GeBiSbTe4, 2D slab, +2% uniaxial strain in its plane, at right angles to a shortest lattice vector; DFT (PBEsol); calculated min. direct gap: 0.454 eV
KScF4 [I-4m2]; revTPSS; calculated min. direct gap: 6.320 eV
TiZrS4 [P-4m2, no. 115], at 4 GPa; HSE06+D3(BJ); calculated min. direct gap: 1.138 eV
alpha-Ga2O3, +2% uniaxial strain along [0001]; HSE06@PBE; calculated min. direct gap: 4.472 eV [measured: unstrained Ga2O3 (corundum, R-3c): smallest direct gap = 5.32 eV]
TiMg2SiO6 [R3, no. 146]; PBEsol0; calculated min. direct gap: 5.894 eV
zinc blende AlAs [F-43m, no. 216]; GW (G0W0@PBE); calculated min. direct gap: 2.694 eV [measured: smallest direct gap = 2.9 eV (300 K)]
Ga2AlAs3 [Cm], -1.5% uniaxial strain along [100]; HSE06@PBE; calculated min. direct gap: 1.137 eV
Ta2BiLuSe8 [Cm, no. 8]; DFT (PBE); calculated min. direct gap: 0.714 eV
cinnabar-type HgSe, on the lattice of HgS; rev-vdW-DF2; calculated min. direct gap: 0.581 eV [measured: unstrained HgSe (F-43m): band gap = 0.0 eV (zero-gap material)]
BiLiO3 [R-3, no. 148]; PBE0@PBE; calculated min. direct gap: 3.437 eV [measured: BiLiO3 (Pccn): optical gap = 1.8 eV (diffuse reflectance)]
Zr3Si3N8 [C2, no. 5], at 4 GPa; HSE06@PBE; calculated min. direct gap: 2.835 eV
anatase HfO2, +1% biaxial strain in the (001) plane; DFT (PBEsol); calculated min. direct gap: 4.535 eV [measured: unstrained HfO2 (phase not stated): smallest direct gap = 5.9 eV]
TaYO4 [P-4m2, no. 115], at 3 GPa; DFT (PBE); calculated min. direct gap: 2.869 eV [measured: TaYO4 (C2/c) at ambient pressure: optical gap = 5.0 eV (single crystal, absorption edge from Tauc plots of polarized transmittance)]
ZnMgSe2 [P6_3mc, no. 186]; PBE0@PBE; calculated min. direct gap: 3.541 eV
SnSiO4 [F-43m, no. 216]; DFT (PBE); calculated min. direct gap: 2.780 eV
AgLiH2 [R-3m, no. 166]; LAK; calculated min. direct gap: 1.025 eV
Cd2Zn2S3Se [P3m1]; PBEsol0; calculated min. direct gap: 2.391 eV
AlGa5P3As3 [Cm, no. 8], +1% uniaxial strain along [100]; HSE06@PBE; calculated min. direct gap: 1.867 eV
WSeTe [P63mc], +2% uniaxial strain along [11-20]; HSE06@PBE; calculated min. direct gap: 1.818 eV
CuCsH4SO5 [Cm, no. 8]; PBEsol+D3(BJ); calculated min. direct gap: 2.654 eV
ZrNF [F-43m, no. 216], -0.5% uniaxial strain along [001]; GW (G0W0@PBE); calculated min. direct gap: 4.959 eV
GeZr2O6 [C2, no. 5]; RPBE; calculated min. direct gap: 4.832 eV
InGaZnO4 [R3m]; PBE0; calculated min. direct gap: 3.846 eV [measured: InGaZnO4 (R-3m): band gap = 3.5 eV (single crystal)]
Ge7Si [Pmm2, no. 25]; DFT-LDA; calculated min. direct gap: 0.623 eV
Mo2S3Se, 2D slab; HSE06 hybrid DFT; calculated min. direct gap: 2.079 eV
4H-ZnSe [P63mc], +1.2% biaxial strain in the (0001) plane; PBE0@PBE; calculated min. direct gap: 3.053 eV [measured: ZnSe (F-43m): band gap = 2.7 eV (p-type)]
InGaS2 [P-6m2]; HSE03; calculated min. direct gap: 1.751 eV
AlGa2In3N6 [P3m1, no. 156], +1.5% shear strain between [11-20] and [1-100]; PBE0@PBE; calculated min. direct gap: 2.092 eV
MgPb2S2Se [P-3m1, no. 164], +3% biaxial strain in the (0001) plane, other dimensions held; GW (G0W0@LDA); calculated min. direct gap: 1.329 eV
Cu2GaAlO4 [P2/m], on the lattice of Cu2InAlO4; r2SCAN meta-GGA; calculated min. direct gap: 1.392 eV
β-Si3N4 [P6_3/m, no. 176]; revTPSS; calculated min. direct gap: 4.611 eV [measured: Si3N4 (cubic spinel, Fd-3m): band gap = 4.8 eV (powder, soft X-ray absorption and emission spectroscopy)]
zinc blende ZnS [F-43m, no. 216], +1.6% uniaxial strain along [001], other dimensions held; PBE0@PBE; calculated min. direct gap: 3.801 eV [measured: unstrained ZnS (zincblende, F-43m): band gap = 3.66 eV (300 K, direct)]